First-principles data

rVV10 gives GeBiSb<sub>3</sub>S<sub>7</sub> (space group P3m1) an average volume per atom of 24.8 Å³/atom. DFT-LDA predicts that ordered MoAs<sub>0.75</sub>P<sub>0.25</sub> (space group C2) ((100) biaxial strain, ε = -0.5%) has an average volume per atom of 15.1 Å³/atom. PET-OMat-S (machine-learned potential) predicts that CuPt-ordered Ga2AsSb (space group R3m) has an average volume per atom of 26.9 Å³/atom. PW91 gives GeSi<sub>2</sub> (space group Imm2) ((001) biaxial strain, ε = +1.6%) an average volume per atom of 21.9 Å³/atom. spline MEAM (force field) predicts that Si (space group Ia-3) has an average volume per atom of 17.2 Å³/atom. Measurements on it find a volume of 18.26 Å³/atom (diffraction). DFT (PBEsol) predicts that Nb2O5 (space group I4/mmm) has an average volume per atom of 18.8 Å³/atom. As measured, Nb2O5 (C2/c) has a volume of 11.91 Å³/atom (diffraction). DFT (PBEsol) predicts that Ba<sub>2</sub>BiPbS<sub>6</sub> (space group C2/m) has an average volume per atom of 28.0 Å³/atom. r2SCAN+rVV10 gives Si<sub>2</sub>GeO<sub>6</sub> (space group C2) an average volume per atom of 12.6 Å³/atom. PET-MAD-S 1.6+D3(BJ) (machine-learned potential) gives TiSnS<sub>4</sub> (space group P-3m1) ((0001) biaxial strain, ε = +0.8%) an average volume per atom of 21.3 Å³/atom. Tersoff (force field) gives 19H-SiC ((10-10) biaxial strain, ε = +0.5%) an average volume per atom of 10.2 Å³/atom. Experimentally, unstrained SiC (P3m1) has a volume of 10.34 Å³/atom (diffraction). PET-OMat-S (machine-learned potential) gives K<sub>2</sub>TaNbO<sub>6</sub> (space group P4/mmm) an average volume per atom of 13.2 Å³/atom. PET-OMat-S (machine-learned potential) gives TaNbNi<sub>2</sub>Al<sub>4</sub> (space group Cm) ((001) biaxial strain, ε = +1.5%) an average volume per atom of 14.9 Å³/atom. DFT-LDA predicts that Al3B3N5Sb (space group Amm2) has an average volume per atom of 12.1 Å³/atom. MACE-MPA-0 (machine-learned potential) predicts that SnSi<sub>5</sub> (space group P3m1) has an average volume per atom of 22.8 Å³/atom. DFT (PBE) gives Ba<sub>3</sub>Ti<sub>2</sub>SnO<sub>9</sub> (space group Cmmm) ((001) biaxial strain, ε = +2%) an average volume per atom of 14.0 Å³/atom. PET-OMat-S (machine-learned potential) gives K4BeP2 (space group R-3m) an average volume per atom of 32.7 Å³/atom. As measured, K4BeP2 (R-3m) has a volume of 32.36 Å³/atom (diffraction).